Ba2ZrSnO6 (I4/m)
functional: DFT (PBEsol)
theoretical lowest direct band-gap energy E_dir: 4.176 eV
lab value: BaZr0.5Sn0.5O3 (alloy, Pm-3m): band gap 4.2 eV (UV-vis diffuse reflectance at room temperature)

LiRuIn2 (Fm-3m)
functional: MACE-MPA-0 (machine-learned potential)
remark: without LO-TO splitting
ω_max(Γ): 309 cm⁻¹

RbLiSnCl6 (P312, no. 149), P = 2 GPa
functional: DFT (r2SCAN)
static dielectric constant: 5

BaSrO4 (Pmmn), 2 + 2 superlattice
functional: DFT (r2SCAN)
theoretical density: 4.759 g/cm^3
mean nearest-neighbour distance: 1.863 Å
a-axis length: 4.393 Å
unit-cell edge length b: 4.525 Å
unit cell dimension c: 10.14 Å
avg. distance from Sr to its 8 NNs: 2.609 Å

RbTaOIBr3 (P1, no. 1)
functional: rVV10
remark: doubtful
m_e*: 1.54 m_e

ScLaInSn (F-43m)
functional: DFT (PBEsol)
formation enthalpy: -0.5 eV/atom

In2TeS (Pmn2_1, no. 31), uniaxially strained by -1% along [001]
functional: hybrid DFT (HSE06)
theoretical lowest direct band-gap energy E_dir: 1.958 eV

CsKNb2O6 (R3m, no. 160)
functional: DFT (PBEsol)
atomic volume: 14 Å³ per atom

ScTiAl4 (F-43m)
functional: MS1
atomic volume: 17 Å³ per atom

Cs2HgI (Cmcm)
functional: PET-OMat-S (machine-learned potential)
formation enthalpy: -0.9 eV/atom

Ta5NbN6 (Imm2, no. 44)
functional: PET-MAD-S 1.6 (machine-learned potential)
compression modulus: 276 GPa

NbO2At (Cmcm, no. 63)
functional: r2SCAN+D3(BJ)
lowest optical phonon frequency at Γ (imaginary shown as negative): -167.1 cm⁻¹

MgGa5 (R32, no. 155)
functional: optPBE-vdW
density of states N(E) averaged over approximately E_F ± 0.2 eV: 0.376 states/eV per atom

Sr2LaYAg2Se6 (Cm, no. 8)
functional: HISS+SOC
theoretical lowest direct band-gap energy E_dir: 1.847 eV

Sc2FePd (P4/mmm, no. 123)
functional: rMS-RPBEl
formation enthalpy: -0.5 eV/atom

Sn7Ge6Si3 (Pm)
functional: SevenNet-l3i5 (machine-learned potential)
compression modulus: 55 GPa

InGa2Al2As5 (I-4m2, no. 119)
functional: PET-MAD-S 1.6 (machine-learned potential)
remark: without LO-TO splitting
ω_max(Γ): 382 cm⁻¹

RbScMgBr6 (P312, no. 149)
functional: DFT (r2SCAN)
lowest optical phonon frequency at Γ (imaginary shown as negative): 43.23 cm⁻¹
average high-frequency dielectric constant: 2.905
direction-averaged n(0): 1.704
extraordinary minus ordinary refractive index: -0.123

ZnMg3 (P-6m2, no. 187)
functional: DFT (r2SCAN)
lowest optical phonon frequency at Γ (imaginary shown as negative): 89.82 cm⁻¹

Cd2ZnSe3 (Cm)
functional: Stillinger-Weber (force field)
largest normal-mode wavenumber at the simulation cell's Brillouin-zone center: 313.4 cm⁻¹

ZnSnBi2 (I-42d, no. 122)
functional: r2SCAN+rVV10
atomic volume: 34 Å³ per atom

MgSnPAs (R3m, no. 160)
functional: MACE-MPA-0 (machine-learned potential)
remark: without LO-TO splitting
ω_max(Γ): 363 cm⁻¹

RbTlI2O6 (Pm), on the lattice of KRbI2O6
functional: HSE12s
theoretical band-gap energy: 4.1 eV

Cd4SnTe5 (R3m, no. 160)
functional: hybrid DFT (HSE06)
formation enthalpy: -0.5 eV/atom